Measurements on ZnSe (P63mc) at ambient pressure find a volume of 22.39 Å³/atom (diffraction). With LDA, we obtain for hexagonal zinc monoselenide (at a pressure of 2 GPa) a V/N of 22 Å³ per atom.